## HfSiO₄ (space group P4̄m2)
PBE results
remark: without LO-TO splitting
highest zone-center phonon: 747 cm⁻¹
experiment: HfSiO4 (I41/amd): highest zone-centre phonon = 1018 cm⁻¹ (Raman spectroscopy)

## LiAgGa₂Si₂ (space group P3̄m1)
r²SCAN results
computed band gap: 0.00 eV

## ordered Cd₀.₈Zn₀.₂Te (space group Imm2), -1% biaxial strain in the (001) plane
PBE results
volume: 34.2 Å³ per atom

## ordered Hf₀.₅Ti₀.₅O₂ (space group P2₁/m)
WC results
computed smallest direct gap: 2.832 eV

## TiTaCo6 (space group P4/mmm)
EAM (force field) results
volume: 12.5 Å³ per atom

## Pb₂Hg₂SeTe₃ (space group Cm), +1.2% uniaxial strain along [010]
HSE06@PBE results
computed smallest direct gap: 1.148 eV

## ordered AlP₀.₅As₀.₅ (space group P3m1), +1.5% biaxial strain in the (0001) plane, other dimensions held
r²SCAN results
computed smallest direct gap: 2.518 eV

## RhO₂ (space group I4₁/amd)
r²SCAN results
remark: doubtful: it includes the strain energy of another functional's geometry
energy relative to the rutile structure: 238.5 meV/atom